Calculations on the (11-20) surface of Pb3SSeTe (P3m1) (4.3 Å slab) with PW91 yield an EA of 3.30 eV.
With BLYP, we obtain for a neutral O vacancy (site 5 of 6) in MgZnO2 (P3m1) (pure-element reservoirs, 36-atom supercell) (remark: doubtful: it includes the strain energy of another functional's geometry) a formation energy of 5.48 eV.
Calculations on the (110) surface of RhAl3 (P4/mmm) (4.0 Å slab) with DFT-PBE yield a calculated electronic band gap of 0.00 eV.
With DFT-PBE, we obtain for a neutral In interstitial in ScIn3O6 (R3) (30-atom cell) (remark: doubtful) a total magnetic moment per cell of 0.077 μB and a maximum site-projected spin moment of 0.016 μB.
Calculations on a neutral vanadium vacancy (site 2 of 2) in NbV3O8 (Cmmm) (24-atom host supercell) with DFT-PBEsol yield an average displacement of first-nearest-neighbor atoms away from the defect site of 0.166 Å and a largest atomic shift in the host crystal of 0.186 Å.
With DFT-PBE, we obtain for the (100) surface of TiIrSi2 (Pmn21) (7.9 Å slab) an E_surf of 1.29 J/m^2.
With DFT (LDA), we obtain for the (100) surface of MgCuSe2 (Pmn21) (4.0 Å slab) a work function Φ of 5.73 eV.
Calculations on a (001)-oriented slab of AuGa (thickness ≈ 13 Å) with DFT (LDA) yield a calculated electronic band gap of 0.00 eV.
With DFT-PBE, we obtain for the (100) surface of vanadium dioxide(R) (6.9 Å slab) a N(E) within ~0.2 eV of E_F of 0.413 states/eV per atom, a near-E_F spin polarization of 97.56 % and a maximum site-projected spin moment of 1.452 μB.
With DFT-PBE, we obtain for InGa2Al2As5 (Imm2) a calculated maximum gap around the Fermi energy of 0.876 eV and a calculated E_LUMO − E_HOMO of 0.876 eV.
With rev-vdW-DF2, we obtain for an isolated sheet of SnGeS2 a mean distance to the closest neighbouring atom of 2.500 Å, a separation of the outermost nuclei along the surface normal of 8.264 Å, a lattice parameter a of 3.862 Å, a b of 4.314 Å and a mean interatomic distance between sulfur and its 3 nearest neighbouring atoms of 2.573 Å.
Calculations on AlAs (C2/m) with GFN1-xTB (tight binding) yield an average volume per atom of 23.5 Å³ per atom. When AlAs (F-43m) is measured, the volume is 22.67 Å³/atom (diffraction).
Calculations on a sheet of Mo2S3Se (C2/m) (3 layers) with DFT (LDA) yield a cleavage energy of 0.32 J/m^2.
Calculations on a neutral O vacancy (site 1 of 7) in Mg3Zn4O7 (R3m) (pure-element reservoirs, 42-atom supercell) with DFT-PBE yield a formation energy of 4.24 eV.
Calculations on TaNbC (P3m1) with PET-OMAD-S (machine-learned potential) yield an enthalpy of formation of -0.60 eV atom⁻¹.
With DFT (LDA), we obtain for a sheet of MnBi2Te4 (R-3m) (1 layer) an EA of 4.18 eV.
Calculations on In2GaAlN4 (Pm) with PET-OMAD-S (machine-learned potential) yield an enthalpy of formation of -0.50 eV atom⁻¹.
With PET-MAD-S 1.6 (machine-learned potential), we obtain for CdHgZnTe3 (Imm2) an arithmetic mean of the Voigt and Reuss shear moduli of 16.24 GPa and a Hill-averaged Young's modulus of 43.09 GPa.
Calculations on an isolated sheet of GeBiSbTe4 (R3m) (number of layers: 1) with r²SCAN+rVV10 yield a cleavage energy of 0.32 J/m^2.
With rigid-ion Morse (force field), we obtain for Mg2TiGeO6 (R3) an arithmetic mean of the Voigt and Reuss shear moduli of 84.60 GPa, a Hill-averaged Young's modulus of 218.7 GPa, a highest Γ-point phonon frequency of the simulation cell of 830.8 cm-1, an alloy formation enthalpy from the R-3 parent compounds MgTiO3 and MgGeO3 of 3.220 meV atom⁻¹, a Poisson's ratio (Voigt–Reuss–Hill average) of 0.292 and a longitudinal acoustic velocity (polycrystalline average) of 8.190 km s⁻¹.
Calculations on a neutral Ti vacancy in TiWSi4 (F222) (36-atom host supercell) with DFT-PBEsol yield an average displacement of first-nearest-neighbor atoms away from the defect site of -0.049 Å and a largest atomic shift in the host crystal of 0.154 Å.
With DFT-PBEsol, we obtain for Mg3CdO4 (C2/m) a calculated direct gap E_g,dir of 2.493 eV.
With DFT-PBE, we obtain for HfWN2 (P-6) (remark: doubtful: it includes the strain energy of another functional's geometry) an enthalpy of formation of -1.08 eV atom⁻¹.
With DFT-PBEsol, we obtain for the (110) surface of CoNiAl2 (P4/mmm) (4.0 Å slab) a mean distance to the closest neighbouring atom of 2.455 Å, a film thickness t from the outermost nuclear positions of 2.173 Å and a minimum distance between any two atoms of 2.452 Å.